Simulation summary

Formula	Space group	Functional	Mean atomic volume [Å3/atom]	observed
orthorhombic potassium copper tantalum selenide (KCu₂TaSe₄)	Ama2, No. 40	DFT-PBE	27.2	volume 25.52 Å³/atom (diffraction)
tetragonal BaSn₂ intermetallic	I4₁/amd, No. 141	DFT (LDA)	33.7	BaSn2 (P-3m1): volume 34.65 Å³/atom (293 K, diffraction)
Nb4SiTe4	P4/mcc	r2SCAN+rVV10	29.7	-
orthorhombic indium aluminum phosphide (In₂AlP₃)	Cmc2₁, No. 36	HSEsol	23.3	-
cubic potassium mercury telluride (K₂HgTe)	Fm-3m, No. 225	r2SCAN+rVV10	34.4	-
rhombohedral erbium indium antimonide (Er₄InSb₅)	R-3m, No. 166	DFT-r2SCAN	28.9	-
orthorhombic USi (uranium monosilicide)	Pnma, No. 62	DFT-r2SCAN	18.5	-
monoclinic copper iron tin sulfide (Cu₃FeSnS₅)	Cm, No. 8	DFT-r2SCAN	19.2	-
GdRe3B2	P6/mmm	DFT-r2SCAN	13.9	-
TmPtTl	P-62m	DFT-PBE	22.0	-
Y5Pd2Sb	I4/mcm	DFT-r2SCAN	25.7	-
tetragonal BaCuO₂ (barium cuprate)	P4/mmm, No. 123	DFT-r2SCAN	15.1	-
Ca2Zn2TiN4	C2/m	DFT-r2SCAN	12.1	-
GeP2H2	Fdd2	DFT-r2SCAN	17.2	-
(SCl2)(POCl3)	C2/m	r2SCAN+D4	26.9	-
orthorhombic MgB₇ (magnesium heptaboride)	Imma, No. 74	DFT-r2SCAN	7.9	volume 7.95 Å³/atom (293 K, diffraction)